Simulation summary

Compound; Space group; System; measured; Functional; Remark; Result
epsilon-Cu3Sn(100); Pmmn; 6.4 Å film; -; LDA; -; DOS within ~0.2 eV of EF 0.368 states/eV per atom
PbSnO2; R3m; -; -; HSE06@PBE; -; calculated minimum vertical band gap 1.955 eV
diamond cubic Si(111); Fd-3m; 15.7 Å film, hydrogen-capped; bulk Si (Fd-3m): smallest direct gap 3.4 eV (298 K, at Γ); PBEsol; -; calculated minimum vertical band gap 1.613 eV
LiAsSe2; C2/m; (110) surface, 21.6 Å film; -; r2SCAN; doubtful: the cells may differ in a second way, such as a distortion that only some of them made, so their differences needn't come from the stated change; surface energy 0.08 J/m²
CrFeNi4S8; F-43m; -; -; r2SCAN; -; DOS within ~0.4 eV of EF 0.603 states/eV per atom
SnCa2ZnHf4O12; Immm; -; -; PBEsol; -; ΔHf -3.04 eV atom⁻¹
zinc-blende InSb; -; -; band gap 0.17 eV (ZnS type, 298 K); HSE03; -; calculated band-gap energy 0.00 eV
ZrGeO4(100); I-4m2; 5.8 Å film; -; HSEsol; -; calculated band-gap energy 4.08 eV
CV2(11-20); P-3m1; 4.3 Å film; bulk VC0.5 (alloy, orthorhombic, Pbcn): band gap 0 eV (a metal, no gap); PBEsol; -; calculated band-gap energy 0.00 eV
ZnSnCTe; R3m; (11-20) surface, 7.6 Å film; -; PBE+D3; -; calculated minimum vertical band gap 0.671 eV
RuTeSe; P213; -; -; PET-OMat-S (machine-learned potential); -; cell volume per atom 20.2 A^3/atom
GaAl5P3As3; P3m1; point defect Ga_Al^× (site 3 of 5), 48-atom cell; -; r2SCAN; -; "calculated widest gap in the density of states around EF 1.655 eV; calculated highest occupied to lowest unoccupied eigenvalue gap 1.655 eV"
Hf2ZrS3Se3; P3m1; -; -; PET-OMat-S+D3(BJ) (machine-learned potential); -; K0 41 GPa
Pb6S5Se; C2/m; (100) surface, 6.3 Å film; -; PBE; -; work function φ 4.05 eV
ThNi; Pnma; -; volume 21.84 Å³/atom (diffraction); r2SCAN; -; cell volume per atom 21.5 A^3/atom
GaAl3As3Bi; R3m; point defect Sn_Ga, 1 in 4; -; LAK; doubtful: it includes the strain energy of another functional's geometry; substitution energy 1.60 eV
Ge3N4; I-43d; point defect Ge_i^×, 28-atom cell; -; PBE; -; max. displacement of host atoms 0.901 Å
ordered Ge0.25Si0.75(11-20); R3m; 5.8 Å film, hydrogen-capped; -; PET-MAD-S 1.6 (machine-learned potential); -; surface energy γ relative to the bulk crystal and gas-phase H2 0.278 J/m²
Pt(001); Fm-3m; 13.7 Å film; Pt (Fm-3m): mean surface energy 2.28 J/m² (polycrystal); RPBE; doubtful: it includes the strain energy of another functional's geometry; surface energy 1.60 J/m²
Al3AsP2O12; C2; -; -; MACE-MPA-0 (machine-learned potential); -; "speed of sound (shear waves, polycrystal) 3.345 km/s; Debye temperature from elastic wave velocities 447.7 K"
NbSeTe; P63mc; freestanding sheet, 1 layer; -; PBE; doubtful; work function φ 5.22 eV
Sc2AlN3(10-10); P-3m1; 5.3 Å film; -; vdW-DF; -; valence band maximum below the vacuum level 4.71 eV
BiSbS3; Cm; -; -; HSE03; -; "calculated widest gap in the density of states around EF 1.116 eV; calculated highest occupied to lowest unoccupied eigenvalue gap 1.116 eV"
Ta2O5; Cmmm; point defect Zr_Ta, 1 in 8; undoped Ta2O5 (phase not stated): band gap 4.0 eV (approximate); PBE; -; "calculated widest gap in the density of states around EF 2.334 eV; calculated highest occupied to lowest unoccupied eigenvalue gap 0.000 eV"
ferrite (Fe); -; (001) slab, 15.6 Å film; -; PBE; -; total magnetic moment per atom 2.38 Bohr magnetons per atom
SnMgO2; Aem2; freestanding sheet, 3 layers; -; GLLB-SC; doubtful; harmonic mean of the directional hole effective masses 0.860 m_0
ZrSnGeSiO8; Pm; -; -; rigid-ion Morse (force field); doubtful: the cell and its end members may not have kept one structure; Sn2GeSiO8–Zr2GeSiO8 mixing energy (Pm endmembers as reference) 0.675 meV atom⁻¹
SnPbSi2Ge4; Cm; -; -; r2SCAN; -; cell volume per atom 25.3 A^3/atom
Hf2TiS6; C2/m; sheet, 1 layer; -; HSE06; -; calculated minimum vertical band gap 1.471 eV
ordered InSb0.5As0.25P0.25; P-42m; point defect In_As^×, 32-atom cell, from the pure elements; -; PBE; doubtful; formation energy E_f 1.36 eV
ordered Cd0.5Zn0.5ClBr; Cm; freestanding sheet, 1 layer; -; PBE+D3(BJ); -; ΔHf -1.07 eV atom⁻¹
Pt2Si; Fmmm; point defect Ni_Pt, under +1.2% of biaxial strain in the (110) plane, 1 in 16; -; PBE; doubtful; substitution energy 0.46 eV